Compound, Space group, System, Functional, Result, experiment
K2La2Ti3O10, I4/mmm, "+1.6% biaxial strain in the (110) plane, other dimensions held", DFT-PBE, mean distance to the nearest neighbour 2.090 Å; shortest distance from Ti to its first shell of neighbours 1.764 Å; longest distance from Ti to its first shell of neighbours 1.970 Å, -
ordered Mg0.5Zn0.5O, No. 123, -1.6% uniaxial strain along [110], HSE06@PBE, calculated smallest direct gap 4.238 eV, "Mg0.5Zn0.5O (alloy, P63mc): band gap 4.5 eV (film)"
CeLaH6, No. 166, +1.5% biaxial strain in the (11-20) plane, DFT-PBE, "spin polarisation near the Fermi level 99.07 %; largest spin moment on one atom 0.947 μB; energy relative to the unstrained cell 2.352 meV/atom; mean in-plane stress, positive in tension 2.667 GPa", -
AuHO2, -, "two-dimensional structure, -1.5% uniaxial strain along a shortest lattice vector", DFT-PBE, "energy relative to the unstrained cell 2.129 meV/atom; uniaxial stress, positive in tension -1.261 N/m", -
Al4TaTi, No. 38, -3% uniaxial strain along [010], DFT-PBEsol, lattice constant a 4.013 Å; lattice constant b 3.781 Å; lattice constant c 12.23 Å; density 6.028 g/cm³; mean distance to the nearest neighbour 2.693 Å; shortest distance from Ta to its first shell of neighbours 2.701 Å, -
ordered In0.5Ga0.25Al0.25As, No. 25, -, DFT-HSE06, calculated band gap 1.13 eV, -
Al2YInN4, No. 25, -, AM05, calculated smallest direct gap 0.487 eV, -
Ag2W3, No. 69, -1.2% biaxial strain in the (100) plane, DFT-PBEsol, "density of states within about 0.2 eV of the Fermi level 0.543 states/eV per atom; energy relative to the unstrained cell 3.423 meV/atom; mean in-plane stress, positive in tension -2.835 GPa", -
In2Ge2O7, Fd-3m, "+1% biaxial strain in the (110) plane, other dimensions held", DFT-r2SCAN, electron effective mass 0.21 electron masses, -
cubic Sn3Y, -, -1.2% uniaxial strain along [111], DFT (LDA), calculated band gap 0.00 eV, -
WSSe, No. 156, -, DFT (LDA), calculated smallest direct gap 0.772 eV, "WSSe (alloy, P63/mmc): optical gap 1.77 eV (1 layer, micro-photoluminescence peak)"
NiCo2Ru, No. 123, -, MACE-MPA-0 (machine-learned potential), bulk modulus 224 GPa, -